DFT results

Task: estimate the PBE+D3 result for a two-dimensional structure of Sb2SeTe2 (biaxial strain ε∥ = -3%) (remark: doubtful).
Answer: conduction band minimum below the vacuum level 4.28 eV

Q: What does PET-OMat-S (machine-learned potential) give for CuAu-I ordered GaInAs2?
A: The ΔHf is -0.26 eV/atom.

Task: estimate the DFT-HSE06 result for a two-dimensional structure of NiClI (biaxial strain ε∥ = +2.4%) (remark: doubtful).
Answer: conduction band minimum below the vacuum level 3.63 eV

Task: estimate the DFT-PBEsol result for CsBaBr3 in Pnma.
Answer: lowest q = 0 optical phonon frequency ν_opt (minus sign if imaginary) 16.36 cm^-1

Experiment gives unstrained Cr2Te3 (P-31c) a volume of 24.27 Å³/atom (diffraction).
Q: What does DFT-PBEsol give for Cr2Te3 in R-3 (+1.2% uniaxial strain along [0001])?
A: The mean atomic volume is 23.1 A^3/atom.

Q: What does DFT-PBEsol give for In2CuTe4 in I-4, No. 82?
A: The mean atomic volume is 30.7 A^3/atom.

Task: estimate the DFT-PBE result for In9MgLa2 in P-3m1, No. 164 (under biaxial strain of +3% in the (0001) plane) (remark: doubtful).
Answer: strain energy per atom 14.19 meV atom⁻¹

Q: What does DFT-PBE give for SnSi2O6 in C2, No. 5 (6 GPa)?
A: The mean atomic volume is 12.8 A^3/atom.

Q: What does DFT-r2SCAN give for a two-dimensional structure of CrSe2?
A: The density of states N(E) averaged over approximately EF ± 0.2 eV is 0.593 states/eV per atom, the spin polarization around the Fermi energy is 73.65 % and the maximum site-projected spin moment is 2.649 Bohr magnetons.

Experimentally, AlCuO2 (delafossite, R-3m) has a highest zone-centre phonon of 767 cm⁻¹ (powder, Raman spectroscopy).
Task: estimate the PET-OMat-S (machine-learned potential) result for 2H-AlCuO2 (remark: without LO-TO splitting).
Answer: maximum zone-center phonon frequency (no LO-TO splitting) 818 cm^-1

Q: What does DFT-r2SCAN give for Pd2LaSb2 in P4/nmm, No. 129?
A: The density of states N(E) averaged over approximately EF ± 0.2 eV is 0.348 states/eV per atom.

Task: estimate the DFT-PBEsol result for a two-dimensional structure of ZrTe2.
Answer: a-axis lattice constant 3.883 Å, average nearest-neighbor distance 2.881 Å and vertical height h between the lowest and highest atoms 3.619 Å